| Formula | Space group | System | measured | Functional | Remark | Result |
|---|---|---|---|---|---|---|
| Hf2ZrBa3O9 | P4/mmm | - | - | GGA-PBEsol | - | me* 0.51 m_e |
| ordered Hf0.25Zr0.25Ti0.5N | Pmm2 | - | - | GGA-PBE | - | near-Fermi-level density of states (DOS, window half-width ≈ 0.2 eV) 0.275 states/eV per atom |
| CrGeTe3 | - | ultrathin sheet, isotropic in-plane strain of +2.4% | - | HSEsol | - | largest local spin magnetic moment μ_spin 3.320 μB |
| Mg2PbBiBr3 | P4/mmm | - | - | rSCAN | - | near-Fermi-level density of states (DOS, window half-width ≈ 0.2 eV) 0.113 states/eV per atom |
| Zr4CN3 | Pm-3m | biaxially strained by +1.2% in the (001) plane | - | GGA-PBEsol | - | near-Fermi-level density of states (DOS, window half-width ≈ 0.2 eV) 0.295 states/eV per atom; E_strain 6.652 meV/atom; mean in-plane stress (negative in compression) 7.164 GPa |
| Zn3SSe2 | P3m1 | - | - | GLLB-SC | - | hole effective mass (harmonic mean over directions) 0.318 m_e |
| AlCo2Ti | P4/mmm | -0.8% [001] uniaxial strain | - | DFT-LDA | without LO-TO splitting | highest-frequency Γ mode without LO–TO splitting 420 cm-1 |
| Ti2SiGe | P-6m2 | - | - | DFT-LDA | - | volume 17 Å³ per atom |
| PdTa2S6 | - | ultrathin sheet, isotropic in-plane strain of +1.6% | - | DFT-LDA | - | avg. NN distance rNN 2.388 Å; vertical height h between the lowest and highest atoms 3.584 Å; minimum distance from S to its nearest neighbors 2.318 Å; longest center-to-vertex distance in the S coordination polyhedron 2.584 Å |
| Cr2NbSi6 | C222 | - | - | GGA-PBE | - | a-axis lattice constant 4.609 Å; b-axis lattice constant 7.883 Å; c-axis lattice parameter 6.427 Å; mass per unit volume 5.197 g/cc; avg. NN distance rNN 2.484 Å; minimum distance from Cr to its nearest neighbors 2.452 Å |
| wurtzite AlN | P6_3mc | +1% [0001] uniaxial strain | - | PET-OMat-S (machine-learned potential) | - | minimum optical phonon frequency ω_min at the Γ point (imaginary modes negative) 233.6 cm-1 |
| MoS2 | - | ultrathin sheet, uniaxial Δa/a0 = -1.5%, with a the shortest lattice vector | - | r²SCAN | - | ionization potential 6.1 eV |
| Al2CuNi | P4/mmm | biaxially strained by +2.4% in the (001) plane | - | GGA-PBEsol | - | near-Fermi-level density of states (DOS, window half-width ≈ 0.2 eV) 0.257 states/eV per atom; average Fermi velocity 8.743 10⁵ m/s; E_strain 5.781 meV/atom |
| CaF2 | Fm-3m | - | highest zone-centre phonon = 320 cm⁻¹ (fluorite, Raman spectroscopy) | revPBE | without LO-TO splitting | highest-frequency Γ mode without LO–TO splitting 292 cm-1 |
| PtCrO2 | C2/m | - | - | GGA-PBEsol | doubtful: the average over energy may be far from the value at the Fermi level itself, and can even change the other way | near-Fermi-level density of states (DOS, window half-width ≈ 0.4 eV) 0.177 states/eV per atom |
| HfTiSi4 | Amm2 | +2% uniaxial strain along [001] | - | GGA-PBEsol | - | volume 15 Å³ per atom |
| ReWSe4 | P-6m2 | external pressure of 2 GPa | - | PBE+D3(BJ) | - | volume 19 Å³ per atom |
| ZnPtTi2 | P4/mmm | - | - | SCAN | - | near-Fermi-level density of states (DOS, window half-width ≈ 0.2 eV) 0.898 states/eV per atom; average Fermi velocity 3.145 10⁵ m/s |
| In3Ga3As2Sb4 | Cm | - | - | PET-OMAD-S (machine-learned potential) | - | G_VRH 22.75 GPa; polycrystalline Young's modulus (Hill) 58.82 GPa |
| TmV6GaGe5 | P-6m2 | - | - | GGA-PBE | 4f levels left out | theoretical band gap on the k-point mesh, which may exceed the true gap (0 if below 0.1 eV) 0.00 eV |
| NiPt2Fe | P-6m2 | - | - | r²SCAN | - | near-Fermi-level density of states (DOS, window half-width ≈ 0.2 eV) 0.712 states/eV per atom; average Fermi velocity 4.593 10⁵ m/s; near-EF spin polarization -53.53 %; largest local spin magnetic moment μ_spin 3.104 μB |
| CrNi3Cs2F12 | R-3m | - | - | PBE+U | - | a-axis lattice constant 7.284 Å; c-axis lattice parameter 18.32 Å |
| Al3In3NSb5 | P3m1 | - | - | HSE03 | - | theoretical band-gap energy 0.0 eV |
| Hf3SSe5 | R3 | biaxially strained by -1% in the (0001) plane | - | HSE06@PBE | - | theoretical smallest valence-to-conduction band gap at the same k-point 2.053 eV |
| VHf7 | P-6m2 | - | - | GGA-PBE | doubtful | near-Fermi-level density of states (DOS, window half-width ≈ 0.2 eV) 1.228 states/eV per atom |
| MoSSe | P-6m2 | +2% biaxial strain in the (0001) plane | MoSSe (P3m1): optical gap = 1.78 eV (film, 1 layer, 0 K, photoluminescence of the neutral exciton) | PBE+D3(BJ) | - | theoretical band-gap energy 0.3 eV |
| Cu3VTi2 | P3m1 | - | - | PET-OMat-S (machine-learned potential) | without LO-TO splitting | highest-frequency Γ mode without LO–TO splitting 257 cm-1 |
| CrLaKO4 | Cmmm | AFM, alternating (001) planes | - | GGA-PBE | - | largest local spin magnetic moment μ_spin 2.253 μB; ΔE vs. ferromagnetic start -6.37 meV per Cr atom |
| Al4Se3S | P3m1 | - | - | PBE+D3 | - | hole effective mass (harmonic mean over directions) 0.463 m_e |
| ordered AlP0.25As0.75 | Pmm2 | biaxially strained by +2% in the (001) plane | - | PET-MAD-S 1.6 (machine-learned potential) | - | volume 23 Å³ per atom |
| L12 Ag3Mg | Pm-3m | - | - | SCAN | - | near-Fermi-level density of states (DOS, window half-width ≈ 0.2 eV) 0.272 states/eV per atom; average Fermi velocity 12.77 10⁵ m/s |
| ZrGa2-type Al2Ti | - | - | volume = 16.09 Å³/atom (diffraction) | GGA-PBE | - | volume 16 Å³ per atom |